First-principles data

We ran r²SCAN on ordered Sc₀.₅Al₀.₅N (P3m1) (pressure: 5 GPa) (remark: doubtful) and found that its effective mass of electrons is 0.78 mₑ. When 6H-ZnS (P63mc (form 2) before relaxation) is calculated with PBEsol, the formation energy is -0.8 eV/atom. When ZnS (phase not stated) is measured, the formation enthalpy is -205.6 kJ/mol, or -1.065 eV/atom (298 K). We ran PBEsol on hafnium zirconium chromium fluoride (HfZr₂CrF₁₂) (R-3m) and found that its calculated density is 3.720 g cm⁻³, its mean nearest-neighbour (NN) spacing is 2.020 Å, its unit-cell edge length a is 5.882 Å, its lattice parameter c is 28.64 Å and its average nearest-neighbor distance at the 6-coordinate Cr site is 2.147 Å. When Cu3Si (P-6m2) is calculated with PBEsol (remark: doubtful), the mean carrier speed at the Fermi energy is 7.706 10⁵ m/s. We ran PET-MAD-S 1.6 (machine-learned potential) on niobium molybdenum telluride (NbMoTe₃) (P2₁/m) and found that its G_Hill is 32.17 GPa, its E_VRH is 81.74 GPa, its Poisson's ratio (Hill) is 0.270, its aggregate compressional wave velocity V_P is 3.637 km/s, its transverse acoustic velocity v_T in polycrystalline form is 2.041 km/s and its Debye temperature from elastic constants is 232.6 K. When niobium molybdenum carbide (NbMoC) (P4/nmm) is calculated with MACE-MPA-0 (machine-learned potential), the lowest optical-branch frequency at the BZ center (negative for an imaginary mode) is 125.9 1/cm. When FeCoNiAl (P4mm) is calculated with PBEsol, the unit-cell edge length a is 2.867 Å, the lattice parameter c is 5.514 Å, the calculated density is 7.343 g cm⁻³ and the mean nearest-neighbour (NN) spacing is 2.431 Å. When lanthanum yttrium niobium oxide (LaYNb₂O₈) (C2) is calculated with MACE-MPA-0 (machine-learned potential) (remark: without LO-TO splitting), the highest optical phonon frequency at Γ is 767 1/cm. When niobium chromium nitride (NbCrN₂) (P3m1) is calculated with LDA, the magnetization M is 0.3 μ_B/atom. When monoclinic Gd₂O₃ is calculated with rigid-ion Morse (force field), the volume per atom is 15 Å^3/atom. When Gd2O3 (Ia-3) is measured, the volume is 15.80 Å³/atom (293 K, diffraction). We ran revPBE+D3(BJ) on theta-Al₂O₃ ((001) biaxial strain, ε = -1%) and found that its calculated band-gap energy is 4.9 eV. Experiment gives unstrained Al2O3 (θ, C2/m) a band gap of 7.4 eV. When Ge2HfSiN4O2 (P1) is calculated with PBE, the maximum first-shell bond length around germanium is 1.886 Å. When CdSnSbBi (Pmm2) is calculated with rev-vdW-DF2, the volume per atom is 29 Å^3/atom. We ran GFN1-xTB (tight binding) on cobalt nickel silicide (CoNi₂Si₆) (I4/mmm) (pressure: 6 GPa) and found that its volume per atom is 14 Å^3/atom. We ran HSE06@PBE on AlB₂As₃ (Cmcm) and found that its calculated direct band gap is 1.120 eV. We ran PBEsol on BiSc3O6 (R3) (remark: doubtful: it includes the strain energy of another functional's geometry) and found that its formation energy is -3.0 eV/atom.